Computed values

Within rSCAN, CdSe in P63/mmc (started as C2/m) (remark: doubtful: it includes the strain energy of another functional's geometry) is found to have an E_f of -0.6 eV/atom. In the lab, CdSe (hexagonal, P63mc) shows a formation enthalpy of -136 kJ/mol.
Within DFT (PBEsol), Ca2IrPtO6 in P-3m1 is found to have a calculated electronic band gap of 0.0 eV.
Within PET-OMAD-S (machine-learned potential), rhombohedral Sb2Ga3P4As in R3m is found to have a softest optical mode frequency at q = 0 (negative if unstable) of -32.55 cm-1.
Within DFT (PBEsol), La2SbTe in Cmme is found to have a calculated electronic band gap of 0.0 eV.
rhombohedral Fe3VTa2 in R-3m (+4.5% (0001) biaxial strain) was studied in DFT (PBEsol), where its ε_zz (z normal to the (0001) plane) equals -4.298 %.
Within PET-OMat-S (machine-learned potential), tetragonal CaSi2 in I41/amd is found to have an atomic volume of 21 Å³ per atom. When CaSi2 (P-3m1) is measured, the volume is 22.25 Å³/atom (diffraction).
trigonal AlNiTlF6 in P312 (+1.2% (0001) biaxial strain) was studied in DFT (PBEsol), where its highest spin moment of any atom equals 1.649 Bohr magnetons, its E_strained − E_unstrained equals 1.382 meV/atom and its average in-plane stress (tensile positive) equals 1.277 GPa.
monoclinic Mo4W2Nb in C2/m (under 16 GPa) was studied in DFT (PBEsol), where its atomic volume equals 15 Å³ per atom.
trigonal GeSn11 in P31m (strained +4.5% in shear between [0001] and [1-100]) was studied in GFN1-xTB (tight binding), where its E_strained − E_unstrained equals 3.567 meV/atom and its shear stress equals 0.752 GPa.
BaFeRhO6 in P312 (at 1.5 GPa) was studied in CHGNet 0.3.0 (machine-learned potential), where its G_VRH equals 24.73 GPa, its VRH Young's modulus equals 66.85 GPa, its C11 equals 116.0 GPa, its C12 equals 61.89 GPa, its C13 equals 58.90 GPa and its C33 equals 90.26 GPa.
orthorhombic ordered Ta0.5Nb0.5Mo in Pmmm (-2% (010) biaxial strain) was studied in r2SCAN meta-GGA, where its atomic volume equals 16 Å³ per atom.
monoclinic PtVHfS6 in Cm was studied in rVV10, where its atomic volume equals 20 Å³ per atom.
Within rev-vdW-DF2, monoclinic NO2 in P21/c (remark: doubtful) is found to have a directionally averaged hole effective mass (harmonic mean) of 1.303 m₀.
CaNi2AlSi in I-4m2 (on the lattice of CaNi2AlGa) was studied in DFT (PBEsol), where its electronic DOS in a window of about ±0.2 eV centered on the Fermi energy equals 0.582 states/eV per atom.
Nb2Co2GaP in I-42d was studied in TM, where its calculated direct band gap equals 0.636 eV.
Within DFT (PBEsol), orthorhombic TlK2PO4 in Imm2 (remark: doubtful) is found to have a directionally averaged hole effective mass (harmonic mean) of 1.300 m₀.
Within r2SCAN+D3(BJ)-ATM, tetragonal MoV2Ge2 in P4/mbm is found to have an electronic DOS in a window of about ±0.2 eV centered on the Fermi energy of 0.799 states/eV per atom.
Within TASK, trigonal Cd5MgS2Te4 in P3m1 is found to have a calculated electronic band gap of 1.5 eV.
hexagonal Ga2Sc3Na3N6 in P-6 (biaxially strained by +1.6% in the (0001) plane, cell otherwise fixed) was studied in r2SCAN meta-GGA, where its E_strained − E_unstrained equals 3.679 meV/atom and its average in-plane stress (tensile positive) equals 2.746 GPa.
Ba4PbSeI2 in P2/m was studied in r2SCAN meta-GGA, where its lattice parameter a equals 8.523 angstrom, its lattice constant b equals 5.005 angstrom, its unit-cell parameter c equals 8.839 angstrom, its D_calc equals 5.084 g cm⁻³, its average nearest-neighbour interatomic distance equals 3.449 angstrom and its β angle of the conventional unit cell equals 109.3 °.
tetragonal ordered Si0.5Ge0.5 in I-4 was studied in PET-OMAD-S (machine-learned potential), where its atomic volume equals 21 Å³ per atom.
Within r2SCAN meta-GGA, tetragonal ordered AmOBr0.5Cl0.5 in P4mm (+1% (100) biaxial strain) (remark: doubtful) is found to have a calculated electronic band gap of 0.0 eV.
SbAlO3 in Cm was studied in r2SCAN meta-GGA, where its E_f equals -2.3 eV/atom.
Within HSE06 hybrid DFT, Sr2FeCuO4 in C2/m is found to have an atomic volume of 15 Å³ per atom.
Within r2SCAN meta-GGA, orthorhombic AlNi6Mg5 in Immm (constrained to the Mg5Pt6Al lattice) is found to have an average nearest-neighbour interatomic distance of 2.630 angstrom and an average distance from the Ni site to its first coordination shell of 2.811 angstrom.
Within HSE06 hybrid DFT, orthorhombic GaY3O6 in Cmc21 (ε_[100] = +0.8%, uniaxial) is found to have a calculated electronic band gap of 5.4 eV. Measurements on unstrained GaY3O6 (Cmc21) find a band gap of 5.49 eV (powder, UV-visible absorption).
monoclinic BeCd5S3Te3 in Cm was studied in TPSSh, where its calculated direct band gap equals 1.549 eV.
Within r2SCAN+SOC, orthorhombic ordered Ta0.5Nb0.5B2 in Immm is found to have an atomic volume of 9 Å³ per atom.
Within PBEsol+DMFT, CoFe7B4 in Amm2 (at 9 GPa) is found to have a max. long-lived d moment (PM state) of 1.048 Bohr magnetons, a maximum instantaneous local moment of a d shell of 1.970 Bohr magnetons and a quasiparticle mass renormalization of 2.008.
Within MACE-MPA-0 (machine-learned potential), HfSn2GeO8 in Cmmm is found to have a B_0 of 180 GPa.
tetragonal Al2CuCo in P4/mmm (constrained to the RuCuAl2 lattice) was studied in r2SCAN meta-GGA, where its net magnetization equals 0.2 μB per atom.
rhombohedral Pb5Co2 in R-3m (constrained to the Pt2Pb5 lattice) was studied in MACE-MPA-0 (machine-learned potential), where its C11 equals 39.09 GPa, its C12 equals 17.98 GPa, its C13 equals 25.64 GPa, its C33 equals 18.55 GPa and its C44 equals 19.04 GPa.